Computed values

| crystal | space group | system | method | remark | result | lab value |
|---|---|---|---|---|---|---|
| ordered Ge₀.₅Si₀.₅O₂ | F4̄3m | - | DFT (PBE) | - | formation energy from the elements -2.14 eV per atom | - |
| Ca₂H₂ClBr | P4mm | (001) plane strained biaxially by -3% | PBE+D3(BJ) | - | unit-cell parameter a 3.692 angstrom; lattice parameter c 7.683 angstrom; ρ 3.132 g/cc; average nearest-neighbor distance 2.473 angstrom; minimum first-shell distance around H 2.250 angstrom; longest center-to-vertex distance in the H coordination polyhedron 2.288 angstrom | - |
| PdPt2Ni | Pmmm | -1.2% uniaxial strain along [010] | PET-OMat-S (machine-learned potential) | - | cell volume per atom 14.4 Å³ per atom | - |
| RhCuAl₄ | I422 | [110] axis strained uniaxially by +2% | AM05 | - | density of states within about 0.2 eV of the Fermi energy 0.376 states/eV per atom; total energy per atom referenced to zero strain 2.498 meV per atom; axial stress under uniaxial loading (tensile positive) 2.862 GPa | - |
| MgZnO2 | P3m1 | -3.6% biaxial strain in the (0001) plane, other dimensions held | DFT (PBEsol) | - | harmonic mean of the directional hole effective masses 0.839 m₀; total energy per atom referenced to zero strain 33.26 meV per atom; mean in-plane stress (negative in compression) -12.97 GPa | - |
| TaTiSi₂ | Cmmm | - | r2SCAN meta-GGA | - | cell volume per atom 15.1 Å³ per atom | - |
| anatase HfO2 | I41/amd | - | revTPSS | - | cell volume per atom 14.0 Å³ per atom | HfO2 (P21/c): volume = 11.53 Å³/atom (diffraction) |
| Ti₃TaSi₄ | Pmmm | - | r2SCAN meta-GGA | - | density of states within about 0.2 eV of the Fermi energy 0.546 states/eV per atom | - |
| Ba₂LaNbO₆ | Fm3̄m | - | DFT (PBE) | - | calculated E_g 3.07 eV | - |
| TaNb₅As₃P₃ | Cm | [010], [001] shear strain component = +2.4% | DFT (PBEsol) | - | density of states within about 0.4 eV of the Fermi energy 0.267 states/eV per atom; total energy per atom referenced to zero strain 5.647 meV per atom; σ_shear 4.621 GPa | - |
| HfSnSe4 | P4/mmm | at 2 GPa | r2SCAN meta-GGA | - | cell volume per atom 24.0 Å³ per atom | - |
| ordered Ba₀.₅Ca₀.₅CO₃ | R3̄m | - | MACE-MPA-0 (machine-learned potential) | - | incompressibility 56 GPa | Ba0.5Ca0.5CO3 (barytocalcite, monoclinic, P21/m): bulk modulus = 57 GPa (single crystal, 300 K, high-pressure single-crystal and powder XRD) |
| TaWSe₄ | Pmmn | [001] axis strained uniaxially by -1% | PBE+D3(BJ) | - | unit-cell parameter a 3.361 angstrom; b-axis lattice constant 12.68 angstrom; lattice parameter c 5.752 angstrom; ρ 9.223 g/cc; average nearest-neighbor distance 2.549 angstrom; minimum first-shell distance around Se 2.537 angstrom | unstrained W0.50Ta0.50Se2 (alloy, CdCl2 type, R-3m): density = 8.999 g/cm³ (powder, X-ray density) |
| Ag5NiSn2 | Pm | - | DFT (PBE) | - | density of states within about 0.2 eV of the Fermi energy 0.375 states/eV per atom | - |
| WSSe | - | ultrathin sheet, under an in-plane biaxial strain of +1.6% | DFT (PBEsol) | doubtful | electron affinity (EA) 4.23 eV | - |
| PdNiSn2 | Pmc21 | +1.5% uniaxial strain along [010] | DFT (PBEsol) | - | cell volume per atom 17.8 Å³ per atom | - |
| CrMoN₂ | P3̄m1 | - | PET-OMat-S (machine-learned potential) | - | G_Hill 183.6 GPa; Hill-averaged Young's modulus 448.8 GPa; stiffness matrix element C11 409.9 GPa; stiffness matrix element C12 100.7 GPa; stiffness matrix element C13 223.3 GPa; stiffness matrix element C33 653.3 GPa | - |
| TiRuO₃ | R3c | - | SevenNet-l3i5 (machine-learned potential) | doubtful: it relaxed to a cell whose proportions differ from the given one's by over 8%; without LO-TO splitting | top zone-centre optical mode 594 cm-1 | - |
| Hf₄AlN₃ | P6₃/mmc | (0001) plane strained biaxially by +1.5% | DFT (PBE) | - | lattice strain Δd/d_0 of the (0001) planes -1.073 % | - |
| SnF2 | P41212 | +1.6% uniaxial strain along [100], other dimensions held | DFT (PBE) | - | average nearest-neighbor distance 2.118 angstrom; minimum first-shell distance around Sn 2.118 angstrom; longest center-to-vertex distance in the Sn coordination polyhedron 2.372 angstrom | - |
| ordered Ga₀.₈₇₅Al₀.₁₂₅Sb | P4̄m2 | - | PBE+D3 | doubtful: the gap is so narrow that the bands may be inverted | CBM effective mass 0.02 m₀ | - |
| Li₈TiGeO₈ | Amm2 | at the lattice parameters of Li₈SiGeO₈ | DFT (PBE) | - | average nearest-neighbor distance 1.853 angstrom; average distance from the Ti site to its 4 nearest neighbors 1.826 angstrom | - |
| Zr₅C₂N₃ | C2/m | +1.5% axial strain along [100] at fixed cross-section | r2SCAN+rVV10 | - | density of states within about 0.2 eV of the Fermi energy 0.271 states/eV per atom | - |
| Cu₆InSn | P4/mmm | at the lattice parameters of Ag₆InSn | DFT (PBE) | - | average nearest-neighbor distance 2.985 angstrom; average distance from the Cu site to its 12 nearest neighbors 3.005 angstrom | - |